We ran MACE-MPA-0 (machine-learned potential) on Ba2OsAlO6 in Fm-3m (remark: not the ground state) and found that its G<sub>Hill</sub> is 74.23 GPa, its Young's modulus (Voigt–Reuss–Hill average) is 192.0 GPa, its C<sub>11</sub> is 219.9 GPa, its C<sub>12</sub> is 122.3 GPa, its C<sub>44</sub> is 98.40 GPa and its Poisson's ratio (Voigt–Reuss–Hill average) is 0.293.

When CsAgO in I4/mmm (started as I4/mmm) is calculated with MACE-MPA-0 (machine-learned potential), the V/N is 28.2 Å³/atom. In the lab, it shows a volume of 26.96 Å³/atom (diffraction).

When ZrP<sub>2</sub>S<sub>6</sub> in Fdd2 (biaxial ε<sub>∥</sub> = +1.2%, (100) plane) is calculated with PBEsol, the average electron effective mass is 1.63 m0.

We ran MACE-MPA-0 (machine-learned potential) on Ta2O5 in Cmmm and found that its V/N is 14.2 Å³/atom. In experiments on Ta2O5 (Pmmm), the volume is 12.73 Å³/atom (diffraction).

When TiNiSi in P-62m is calculated with RPBE, the V/N is 13.6 Å³/atom. Experimentally, TiNiSi (Pnma) has a volume of 13.19 Å³/atom (diffraction).

We ran PBE on FeNi<sub>2</sub> in Cmmm (biaxial ε<sub>∥</sub> = -1.5%, (100) plane) and found that its magnetic moment is 1.34 μB/atom. Experimentally, unstrained FeNi2 (alloy, Fm-3m) has a saturation moment per atom of 1.444 μB (2 K, SQUID).

We ran PET-OMat-S (machine-learned potential) on bismuth antimonide in R3m (biaxial ε<sub>∥</sub> = +1.5%, (11-20) plane) and found that its strain energy is 3.289 meV per atom and its mean in-plane normal stress in the tension-positive convention is 1.036 GPa.

We ran HSE06 on Sc3GaAs4 in P3m1 (on the lattice of In3GaAs4) and found that its calculated direct gap E<sub>g</sub>,dir is 1.586 eV.

We ran EAM (force field) on PtCu5Al2 in R-3m (at 6 GPa) and found that its V/N is 12.3 Å³/atom.

When a free-standing 2D crystal of Sb<sub>2</sub>Se<sub>2</sub>Te (biaxially strained in plane by -3%) is calculated with PBE, the calculated bandgap is 0.96 eV.

When YAgZnP<sub>2</sub> in P3m1 is calculated with PBEsol (remark: doubtful: the gap is so narrow that the bands may be inverted), the average electron effective mass is 0.36 m0.

We ran PET-MAD-S 1.6 (machine-learned potential) on ScNbSi<sub>2</sub> in Pmn2<sub>1</sub> (biaxial ε<sub>∥</sub> = +2.4%, (010) plane) and found that its strain energy is 15.08 meV per atom and its mean in-plane normal stress in the tension-positive convention is 5.787 GPa.

When MgZn3S4 in P3m1 is calculated with PBEsol, the lattice parameter a is 3.831 Å, the c is 12.59 Å, the calculated density is 3.617 g/cc, the mean nearest-neighbour distance is 2.332 Å, the shortest center-to-vertex distance in the Mg coordination polyhedron is 2.392 Å and the longest Mg bond length in the first coordination shell is 2.454 Å.

When KSbSe<sub>2</sub> in P2/c is calculated with PBE, the shortest center-to-vertex distance in the Sb coordination polyhedron is 2.602 Å and the longest Sb bond length in the first coordination shell is 2.947 Å.

We ran MACE-MPA-0+D3(BJ) (machine-learned potential) on BaCaHf<sub>2</sub>O<sub>6</sub> in I-42m and found that its lowest optical-branch frequency at the BZ center (negative for an imaginary mode) is -104.2 cm⁻¹.

When a sheet of PtZrTiS6 is calculated with r²SCAN, the electron affinity is 5.28 eV.

We ran r²SCAN on wurtzite InP in P63mc and found that its longitudinal sound velocity v<sub>l</sub> (polycrystalline) is 4.923 km s⁻¹, its transverse wave speed c<sub>T</sub> in a polycrystalline solid is 2.700 km s⁻¹ and its Θ<sub>D</sub> (elastic) is 303.6 K. In experiments on InP (F-43m), the longitudinal speed of sound is 4.99 km/s. In experiments on InP (sphalerite, F-43m), the Debye temperature is 424 K (200 K, calorimetric, from heat capacity at the stated temperature). In experiments on InP (zincblende, F-43m), the transverse speed of sound is 3.1 km/s (300 K).

When Hf3Zr3Al6C10 in P3m1 (+4.5% biaxial strain in the (11-20) plane) is calculated with PET-OMAD-S (machine-learned potential), the V/N is 12.7 Å³/atom.

We ran PBE on trigonal cesium antimony bromide in P-3m1 (+2% uniaxial deformation along [1-100], cell otherwise fixed) and found that its strain energy is 0.658 meV per atom and its uniaxial normal stress (compression negative) is 0.252 GPa.

We ran optB88-vdW on Mg<sub>3</sub>SSe<sub>2</sub> in I-4m2 (remark: doubtful) and found that its harmonic mean of the directional hole effective masses is 0.640 m0.

We ran PBE on HfV2O6 in C222 (remark: doubtful) and found that its largest local magnetic moment (spin contribution) is 0.713 μB.

We ran GLLB-SC on HfPtS<sub>4</sub> in P2/m (+1.6% (001) biaxial strain, out-of-plane dimension fixed) and found that its harmonic mean of the directional hole effective masses is 0.597 m0.

When Hf4Si3Ge in P2/m is calculated with PET-MAD-S 1.6 (machine-learned potential), the G<sub>Hill</sub> is 43.56 GPa, the Young's modulus (Voigt–Reuss–Hill average) is 116.3 GPa, the Poisson's ratio (Voigt–Reuss–Hill average) is 0.335, the longitudinal sound velocity v<sub>l</sub> (polycrystalline) is 4.164 km s⁻¹, the transverse wave speed c<sub>T</sub> in a polycrystalline solid is 2.073 km s⁻¹ and the Θ<sub>D</sub> (elastic) is 265.1 K.

We ran MACE-MPA-0 (machine-learned potential) on MnVC<sub>2</sub> in P-6m2 and found that its G<sub>Hill</sub> is 96.42 GPa, its Young's modulus (Voigt–Reuss–Hill average) is 259.9 GPa, its C<sub>11</sub> is 406.6 GPa, its C<sub>12</sub> is 209.8 GPa, its C<sub>13</sub> is 202.6 GPa and its C<sub>33</sub> is 537.8 GPa.

We ran vdW-DF on Nb<sub>3</sub>WNi<sub>4</sub>Si<sub>4</sub> in Pm (same cell size and shape as Nb<sub>3</sub>WPd<sub>4</sub>Si<sub>4</sub>) and found that its density of states within about 0.4 eV of the Fermi energy is 0.631 states/eV per atom.

When MgZnW<sub>2</sub>O<sub>8</sub> in P2 (+0.5% uniaxial strain parallel to [001]) is calculated with PBEsol, the strain energy is 0.147 meV per atom and the uniaxial normal stress (compression negative) is 1.051 GPa.

When a free-standing 2D crystal of TiVP<sub>2</sub>S<sub>6</sub> (biaxially strained in plane by -1.6%) is calculated with LDA, the mean nearest-neighbour distance is 2.115 Å, the out-of-plane distance between the outermost atoms is 3.172 Å, the shortest center-to-vertex distance in the V coordination polyhedron is 2.399 Å and the longest V bond length in the first coordination shell is 2.399 Å.

We ran PBEsol on Zr3NbO8 in R-3m and found that its lattice parameter a is 3.565 Å, its c is 34.86 Å, its calculated density is 6.423 g/cc and its mean nearest-neighbour distance is 2.167 Å.

When zinc telluride in F-43m (+2.4% (001) biaxial strain, out-of-plane dimension fixed) is calculated with PBE, the mean nearest-neighbour distance is 2.719 Å, the shortest center-to-vertex distance in the Zn coordination polyhedron is 2.719 Å and the longest Zn bond length in the first coordination shell is 2.719 Å.

We ran LDA on ZrTiSe2Te2 in P2/m (-0.8% biaxial strain in the (001) plane) and found that its density of states within about 0.2 eV of the Fermi energy is 0.319 states/eV per atom, its strain energy is 0.893 meV per atom and its mean in-plane normal stress in the tension-positive convention is -0.719 GPa.

We ran rSCAN on a free-standing 2D crystal of TaRhS<sub>4</sub> and found that its calculated direct gap E<sub>g</sub>,dir is 0.610 eV.

When Cd₂AsBr in #156 is calculated with PET-OMat-S+D3(BJ) (machine-learned potential) (remark: without LO-TO splitting), the highest optical phonon frequency at Γ is 212 cm⁻¹.